Calculated properties

CsKO2 (C2/c, No. 15) by SCAN+rVV10 -> cell volume per atom 22.3 Å³/atom
In3P2Sb (Imm2, No. 44) by HISS -> calculated E_g 0.91 eV
chalcopyrite MgSiN2 by GW (G0W0@r²SCAN) -> calculated min. direct gap 5.400 eV; vs expt.: MgSiN2 (Pna21): smallest direct gap 6.35 eV (film, optical transmittance)
NbWSSe3 (P3m1, No. 156), at 2 GPa by r²SCAN+rVV10 -> calculated E_g 0.00 eV
Cs2Li3At5 (C2/m, No. 12), +3.6% biaxial strain in the (100) plane, other dimensions held by HISS+SOC -> calculated min. direct gap 3.056 eV
Mg2PtSi2 (P4/mbm, No. 127) by PET-OMAD-S (machine-learned potential) (remark: without LO-TO splitting) -> ω_max(Γ) 445 1/cm
CaPdSb2O6 (R3, No. 146) by DFT (r2SCAN) (remark: doubtful: this method may have relaxed the cell to another structure than the given one) -> stiffness matrix element C33 50.09 GPa, stiffness matrix element C44 11.17 GPa
TaPt8 (I4/mmm, No. 139), -1.6% uniaxial strain along [100] by r²SCAN+D3(BJ)-ATM -> cell volume per atom 15.3 Å³/atom
KAlSbH (R3m, No. 160) by r²SCAN+SOC -> calculated min. direct gap 2.226 eV
Fe6MnPdB4 (Amm2, No. 38) by PBEsol+DMFT -> largest local d moment surviving at long times in the paramagnet 1.457 μ_B, max. instantaneous d moment 2.265 μ_B, effective mass enhancement 2.767
Cs2GeCl2I2 (I4/mmm) by DFT (r2SCAN) -> calculated E_g 1.86 eV
Cd2HgBe2S5 (R3m) by DFT (r2SCAN) -> cell volume per atom 20.8 Å³/atom
MnCu2Ga (Fm-3m, No. 225) by PET-OMat-S (machine-learned potential) -> formation energy from the elements -0.05 eV per atom
AgAlSiSe4 (I-4, No. 82), -1% uniaxial strain along [001] by hybrid DFT (HSE06) -> calculated min. direct gap 3.236 eV
Y2SiTe (P4/mmm, No. 123) by DFT (r2SCAN) -> formation energy from the elements -1.21 eV per atom
Li2SrSe2 (P-3m1, No. 164) by DFT (PBEsol) -> low-frequency dielectric constant 9.4
VNi2Si2 (I4/mmm, No. 139) by DFT (PBEsol) -> cell volume per atom 12.1 Å³/atom
Ta2CoAl3 (R-3m, No. 166) by DFT (PBEsol) -> formation energy from the elements -0.40 eV per atom
InGa2AlN2As2 (Pm, No. 6) by r²SCAN+SOC -> formation energy from the elements -0.27 eV per atom
CaPtCu4 (P-6m2, No. 187) by PET-OMAD-S (machine-learned potential) -> wavenumber of the lowest-lying optical phonon at the Brillouin zone centre (negative if imaginary) 90.11 1/cm
Mn3PdAs (P-4m2, No. 115) by DFT (PBEsol) -> cell volume per atom 17.7 Å³/atom
Li3TaS4 (P-43m, No. 215) by DFT (r2SCAN) (remark: doubtful) -> electron effective mass 1.86 m0
Pb4SnTe5 (Immm) by hybrid DFT (HSE06) -> formation energy from the elements -0.43 eV per atom
W8Al3B (P422, No. 89) by DFT (r2SCAN) -> calculated E_g 0.00 eV
Cd3Pt4Al (I4/mmm, No. 139) by DFT (PBEsol) -> incompressibility 177 GPa
CdSeO4 (Pmn21, No. 31), on the lattice of MgSeO4 by DFT (PBEsol) -> calculated min. direct gap 2.229 eV
Ba3SrNb2O9 (P-3m1, No. 164), +1% uniaxial strain along [11-20] by DD-RSH-CAM -> calculated min. direct gap 5.751 eV
CuAgAl2C2O2Cl8 (P1) by r²SCAN-L (remark: doubtful: it includes the strain energy of another functional's geometry) -> formation energy from the elements -1.18 eV per atom
SnGe3C2 (P3m1, No. 156) by DFT (PBEsol) -> wavenumber of the lowest-lying optical phonon at the Brillouin zone centre (negative if imaginary) 66.01 1/cm
RbKHgTe (F-43m, No. 216) by DFT (PBEsol) -> incompressibility 17 GPa
LaCoNiP2 (I-4m2, No. 119), +1% biaxial strain in the (001) plane by hybrid DFT (HSE06) -> cell volume per atom 16.1 Å³/atom
GeSi3 (R3m) by GFN1-xTB (tight binding) -> wavenumber of the lowest-lying optical phonon at the Brillouin zone centre (negative if imaginary) 60.11 1/cm